Computed values

[GFN1-xTB (tight binding)] vanadium nitride (F-43m, no. 216): average volume per atom = 9.5 Å3/atom [experiment: VN (Fm-3m): volume = 8.77 Å³/atom (diffraction)]